{"compound": "Zr2Si2TeSe", "space_group": "P4mm", "system": "biaxially strained by +2% in the (110) plane", "method": "r2SCAN meta-GGA", "unit-cell edge length a [Å]": 3.657, "unit-cell parameter c [Å]": 9.703, "ρ [g cm⁻³]": 5.699, "mean NN distance [Å]": 2.725, "d_min(Zr–first shell) [Å]": 2.761, "maximum distance from Zr to its first-shell neighbors [Å]": 2.973}
{"compound": "Ca3NBi", "space_group": "P6_3/mmc", "system": "at the lattice parameters of Ca3NSb", "method": "HSE06 hybrid DFT", "calculated Eg [eV]": 0.99}
{"compound": "Bi2S3", "space_group": "R-3c", "method": "r2SCAN meta-GGA", "minimum optical phonon frequency ω_min at the Γ point (imaginary modes negative) [cm⁻¹]": 38.77}
{"compound": "Cs2NaInI4", "space_group": "P2/m", "system": "biaxially strained by +3% in the (001) plane", "method": "DFT (PBEsol)", "energy difference ΔE with respect to the unstrained lattice [meV/atom]": 3.207, "average of the two in-plane principal stresses (tension taken as positive) [GPa]": 0.371}
{"compound": "TaWSe3Te", "space_group": "P3m1", "system": "biaxially strained by +1.5% in the (0001) plane", "method": "r2SCAN+rVV10", "minimum optical phonon frequency ω_min at the Γ point (imaginary modes negative) [cm⁻¹]": 19.03}
{"compound": "YAg2Al", "space_group": "Fm-3m", "method": "r2SCAN meta-GGA", "unit-cell edge length a [Å]": 6.800, "ρ [g cm⁻³]": 7.005, "mean NN distance [Å]": 2.945}
{"compound": "MgAg2SnSe4", "space_group": "I-42m", "system": "biaxially strained by -0.5% in the (100) plane", "method": "DFT (PBEsol)", "energy difference ΔE with respect to the unstrained lattice [meV/atom]": 0.135, "average of the two in-plane principal stresses (tension taken as positive) [GPa]": -0.166}
{"compound": "CaZn3S4", "space_group": "Amm2", "method": "r2SCAN meta-GGA", "remark": "doubtful", "harmonic mean of the directional hole effective masses [m_0]": 0.621}
{"compound": "Ga2Al2N3P", "space_group": "Cmm2", "method": "DFT (PBEsol)", "calculated Eg [eV]": 0.18}
{"compound": "MgZrIrCu", "space_group": "F-43m", "method": "HSE06 hybrid DFT", "K0 [GPa]": 144}
{"compound": "MgCd3TeS2Se", "space_group": "Pm", "method": "DFT (PBEsol)", "formation energy per atom [eV/atom]": -0.70}
{"compound": "BaSrAsI", "space_group": "R3m", "system": "-1.6% biaxial strain in the (11-20) plane", "method": "r2SCAN meta-GGA", "minimum optical phonon frequency ω_min at the Γ point (imaginary modes negative) [cm⁻¹]": 58.33}
{"compound": "GaAl5PAs5", "space_group": "P3m1", "method": "r2SCAN meta-GGA", "calculated lowest direct bandgap [eV]": 1.770}
{"compound": "pyrite-type MgSe2", "space_group": "Pa-3", "method": "DFT-LDA", "remark": "doubtful: it includes the strain energy of another functional's geometry", "formation energy per atom [eV/atom]": -0.86}
{"compound": "In2Al2NAs3", "space_group": "Cm", "method": "r2SCAN meta-GGA", "average volume per atom [Å^3/atom]": 21.6}
{"compound": "LaZn3Al", "space_group": "I4mm", "method": "r2SCAN+rVV10", "average volume per atom [Å^3/atom]": 19.5}
{"compound": "ZnAsS3", "space_group": "C2/m", "method": "r2SCAN+rVV10+SOC", "remark": "doubtful", "me* [m_0]": 0.54}
{"compound": "In2Ga3N4Sb", "space_group": "R3m", "method": "PET-MAD-S 1.6 (machine-learned potential)", "formation energy per atom [eV/atom]": -0.13}
{"compound": "monoclinic LaS2", "method": "HSE06 hybrid DFT", "calculated Eg [eV]": 1.33}
{"compound": "Co2ZrSi2", "space_group": "Fmmm", "method": "TM", "average volume per atom [Å^3/atom]": 13.2}
{"compound": "BaMgS2", "space_group": "Pmmn", "method": "vdW-DF3-opt1", "harmonic mean of the directional hole effective masses [m_0]": 0.573, "VRH shear modulus G [GPa]": 27.20, "VRH Young's modulus [GPa]": 69.94, "Poisson's ratio (Hill)": 0.286, "polycrystalline P-wave velocity [km/s]": 4.904, "shear sound speed (polycrystalline) [km/s]": 2.687}
{"compound": "Ni3Sn", "space_group": "I4/mmm", "method": "r2SCAN+rVV10", "DOS near EF (about ±0.2 eV) [states/eV per atom]": 0.604, "average Fermi velocity [10⁵ m/s]": 4.176}
{"compound": "ZnMoO4", "space_group": "P2/c", "system": "uniaxial strain ε = +3% along [001]", "method": "r2SCAN+D3(BJ)-ATM", "average volume per atom [Å^3/atom]": 10.9, "measured": "unstrained ZnMoO4 (P-1): volume = 14.27 Å³/atom (diffraction)"}
{"compound": "SnS", "space_group": "Cmc21", "method": "PBE0", "calculated lowest direct bandgap [eV]": 2.231, "measured": "SnS (orthorhombic, Pnma): smallest direct gap = 1.3 eV (approximate)"}
{"compound": "BaMnWO6", "space_group": "P312", "system": "+2% [11-20] uniaxial strain, lateral dimensions fixed", "method": "evGW@r2SCAN", "calculated Eg [eV]": 4.51}
{"compound": "HfZrAu2", "space_group": "P4mm", "method": "DFT (PBEsol)", "minimum optical phonon frequency ω_min at the Γ point (imaginary modes negative) [cm⁻¹]": 95.78}
{"compound": "Zn3AsBr3", "space_group": "Pm", "method": "PET-OMAD-S (machine-learned potential)", "formation energy per atom [eV/atom]": -0.67}
{"compound": "Ca3La3As2PS3", "space_group": "Cm", "method": "TASK", "calculated Eg [eV]": 1.65}
{"compound": "RbPBr6", "space_group": "C2/m", "system": "+3% biaxial strain in the (001) plane, other dimensions held", "method": "HSE06 hybrid DFT", "calculated lowest direct bandgap [eV]": 1.739, "energy difference ΔE with respect to the unstrained lattice [meV/atom]": 1.744, "average of the two in-plane principal stresses (tension taken as positive) [GPa]": 0.223}
{"compound": "CaMg5Se6", "space_group": "C2/m", "system": "at 2 GPa", "method": "r2SCAN meta-GGA", "remark": "without LO-TO splitting", "highest-frequency Γ mode without LO–TO splitting [cm⁻¹]": 328}
{"compound": "Cu3TaS3Se", "space_group": "R3m", "system": "at the lattice parameters of Cu3VS3Se", "method": "DFT (PBEsol)", "calculated Eg [eV]": 1.72}
{"compound": "Ti2Rh", "space_group": "I4/mmm", "system": "biaxially strained by +1% in the (100) plane", "method": "optB88-vdW", "average volume per atom [Å^3/atom]": 15.5}